Simulation summary

* RuVNbC (space group No. 187): PET-MAD-S 1.6 (machine-learned potential) bulk modulus B 233 GPa
* fcc zirconium: DFT (PBEsol) electron-phonon coupling constant λ 1.300, mean free path of electrons at room temperature 1.959 nm [lab value: Zr (hcp, P63/mmc): electron–phonon coupling constant 0.41]
* cristobalite-type boron arsenate, P = 10 GPa: vdW-DF-cx electron effective mass 0.74 m_0
* GaAl2BN4 (space group I-42m): DFT (PBEsol) reciprocal of the direction-averaged inverse hole effective mass 0.599 m_0
* lanthanum hexaboride (LaB₆) (space group No. 221): DFT (PBEsol) intrinsic resistivity at 300 K 6.9 micro-ohm cm [lab value: resistivity 15 μΩ cm (CaB6 type)]
* Co₂IrNb (space group No. 123): r2SCAN meta-GGA density of states N(E) averaged over approximately EF ± 0.2 eV 0.651 states/eV per atom, average vF 3.587 10⁵ m/s
* TiZrVN₃ (space group No. 107): PET-OMAD-S (machine-learned potential) E_form -1.63 eV atom⁻¹
* NiPd (space group I41/amd): PET-OMat-S (machine-learned potential) bulk modulus B 176 GPa
* Y₄AsP₃ (space group No. 221): PET-OMAD-S (machine-learned potential) E_form -1.66 eV atom⁻¹
* In₂Pt (space group No. 225): r2SCAN meta-GGA atomic volume 21.9 Å^3/atom [lab value: volume 21.37 Å³/atom (diffraction)]
* gallium-I, -1% strain applied along the [100] axis: revPBE+D3(BJ) (remark: doubtful) energy relative to the unstrained structure 0.013 meV/atom
* TiHfN₂ (space group No. 129): r2SCAN meta-GGA density of states N(E) averaged over approximately EF ± 0.2 eV 0.372 states/eV per atom